Simulation summary

Sc3SnO (Pm-3m) / DFT-PBEsol / min. optical phonon freq. at Γ (imag. as negative) 151.5 cm⁻¹
Cu2NiCo (P4/mmm) / EAM (force field) / min. optical phonon freq. at Γ (imag. as negative) 186.1 cm⁻¹
Ga3Al4N7 (R3m) / DFT (r2SCAN) / min. optical phonon freq. at Γ (imag. as negative) 78.15 cm⁻¹ / direction-averaged lattice contribution to the thermal conductivity at 300 K 115.1 W/(m·K) / κ_ph(300 K) perpendicular to the c axis 142.6 W/(m·K) / lattice thermal conductivity parallel to c (300 K) 60.08 W/(m·K) / lattice thermal conductivity (κ_xx + κ_yy + κ_zz)/3 at 300 K with one isotope per element 123.4 W/(m·K)
LaPdCuZn (R3m), -2.4% (11-20) biaxial strain / DFT-PBEsol / min. optical phonon freq. at Γ (imag. as negative) 85.45 cm⁻¹
Ba2IrZnN (P4/mmm) / HISS / min. optical phonon freq. at Γ (imag. as negative) 33.09 cm⁻¹
LuYO4 (Cm) / DFT (r2SCAN) / min. optical phonon freq. at Γ (imag. as negative) 121.8 cm⁻¹ / direction-averaged lattice contribution to the thermal conductivity at 300 K 15.37 W/(m·K) / lattice thermal conductivity (κ_xx + κ_yy + κ_zz)/3 at 300 K with one isotope per element 15.38 W/(m·K)
In5NAs3Sb (R3m), at 0.5 GPa / DFT (r2SCAN) / min. optical phonon freq. at Γ (imag. as negative) 27.65 cm⁻¹
MgO4 (P2/m) / r2SCAN+D3(BJ) / min. optical phonon freq. at Γ (imag. as negative) 28.68 cm⁻¹
Mg2Zr2Cd (I4/mmm), in the Mg2Zr2Zn lattice / MACE-MPA-0 (machine-learned potential) / min. optical phonon freq. at Γ (imag. as negative) 94.65 cm⁻¹
GeO2 (germanium oxide) (Pna2_1), uniaxial strain ∥ [100]: -0.5% / DFT-PBEsol / min. optical phonon freq. at Γ (imag. as negative) 84.65 cm⁻¹ / average electronic part of the relative permittivity 2.889 / orientationally averaged refractive index in the long-wavelength limit 1.700 [observed: unstrained GeO2 (P42/mnm): electronic permittivity 4.1 (in the basal plane); unstrained GeO2 (amorphous): refractive index 1.608 (at 589 nm, 293 K)]
BaAsF (Cmcm) / DFT-PBEsol / min. optical phonon freq. at Γ (imag. as negative) 79.27 cm⁻¹
Ca2HfZrSbP3 (Pm), -0.5% (001) biaxial strain / PET-MAD-S 1.6 (machine-learned potential) / min. optical phonon freq. at Γ (imag. as negative) 68.95 cm⁻¹
LiIrTe2 (P-3m1), +6.75% shear strain between [11-20] and [1-100] / DFT (LDA) / min. optical phonon freq. at Γ (imag. as negative) 142.4 cm⁻¹
Ca2YS3 (P-3m1), -1.5% uniaxial strain along [0001] / hybrid DFT (HSE06) / min. optical phonon freq. at Γ (imag. as negative) 122.7 cm⁻¹
Mg6PtGa2 (P-62m) / DFT-PBEsol / min. optical phonon freq. at Γ (imag. as negative) 59.96 cm⁻¹
HfTiNbGe (P4mm) / MACE-MPA-0 (machine-learned potential) / min. optical phonon freq. at Γ (imag. as negative) 101.9 cm⁻¹
orthorhombic nickel monogermanide, uniaxial strain ∥ [001]: +2% / DFT-PBEsol / min. optical phonon freq. at Γ (imag. as negative) 104.5 cm⁻¹
BaBe2PAs (I4mm) / DFT-PBEsol / min. optical phonon freq. at Γ (imag. as negative) 90.04 cm⁻¹
BAlAs2 (Pmm2), -3% (001) biaxial strain / hybrid DFT (HSE06) / min. optical phonon freq. at Γ (imag. as negative) 63.06 cm⁻¹
ZnInF6 (R-3), shear strain of +5.4% between the [0001] and [1-100] directions / hybrid DFT (HSE06) / min. optical phonon freq. at Γ (imag. as negative) 30.71 cm⁻¹
NiAuPb2 (P-3m1) / DFT (r2SCAN) / min. optical phonon freq. at Γ (imag. as negative) 76.53 cm⁻¹
As2Se3 (arsenic(III) selenide) (C2/m), uniaxial strain ∥ [100]: -3% / rVV10 / min. optical phonon freq. at Γ (imag. as negative) 45.38 cm⁻¹
BaZrN2O8 (P-3m1) / SevenNet-l3i5 (machine-learned potential) / min. optical phonon freq. at Γ (imag. as negative) -120.2 cm⁻¹
Zn2Sc3InO8 (R-3m) / DFT-PBEsol / min. optical phonon freq. at Γ (imag. as negative) 90.66 cm⁻¹ / average electronic part of the relative permittivity 4.540 / orientationally averaged refractive index in the long-wavelength limit 2.131 / birefringence Δn (n_e − n_o) -0.010
MoN2 (P-6m2), at 2.5 GPa / DFT-PBEsol / min. optical phonon freq. at Γ (imag. as negative) 580.3 cm⁻¹ / direction-averaged lattice contribution to the thermal conductivity at 300 K 173.8 W/(m·K) / κ_ph(300 K) perpendicular to the c axis 159.6 W/(m·K) / lattice thermal conductivity parallel to c (300 K) 202.3 W/(m·K) / lattice thermal conductivity (κ_xx + κ_yy + κ_zz)/3 at 300 K with one isotope per element 243.5 W/(m·K)
SrCaNi2Zn (Imm2) / hybrid DFT (HSE06) / min. optical phonon freq. at Γ (imag. as negative) 99.21 cm⁻¹
Ag2ZrTeO6 (R3) / DFT-PBEsol / min. optical phonon freq. at Γ (imag. as negative) 68.44 cm⁻¹
In4AlPSb4 (R3m) / DFT-PBEsol / min. optical phonon freq. at Γ (imag. as negative) 26.52 cm⁻¹
MgGeSb2O8 (C2/m) / DFT-PBEsol / min. optical phonon freq. at Γ (imag. as negative) 92.55 cm⁻¹
r-boron nitride, uniaxial strain ∥ [11-20]: +2% / rev-vdW-DF2 / min. optical phonon freq. at Γ (imag. as negative) 743.7 cm⁻¹ / direction-averaged lattice contribution to the thermal conductivity at 300 K 330.8 W/(m·K) / κ_ph(300 K) perpendicular to the c axis 491.4 W/(m·K) / lattice thermal conductivity (κ_xx + κ_yy + κ_zz)/3 at 300 K with one isotope per element 384.0 W/(m·K) [observed: unstrained BN (h-BN, P63/mmc): thermal conductivity 602 W/(m K) (in the basal plane, 298 K, trilayer, uncertainty 247); unstrained BN (phase not stated): thermal conductivity 60 W/(m K) (ceramic, 298 to 373 K)]
RhSn2 (I4/mcm), +1% (001) biaxial strain / MACE-MPA-0 (machine-learned potential) / min. optical phonon freq. at Γ (imag. as negative) 80.59 cm⁻¹
CuBO2 (C2/m) / MACE-MPA-0 (machine-learned potential) / min. optical phonon freq. at Γ (imag. as negative) 118.5 cm⁻¹